First-principles data

## MgScPdSn (F-43m)
PET-OMAD-S (machine-learned potential) results
atomic volume: 18.9 Å³/atom

## Au2CdSiSeS2Te (Cm)
HSE06 results
atomic volume: 25.5 Å³/atom

## gamma''-NbNi3 (I4/mmm), -1% [001] uniaxial strain
r2SCAN+rVV10 results
atomic volume: 11.9 Å³/atom
measured: unstrained NbNi3 (I4/mmm): volume = 12.14 Å³/atom (diffraction)

## Ba2LaSe6Ta (R-3)
GAM results
atomic volume: 32.3 Å³/atom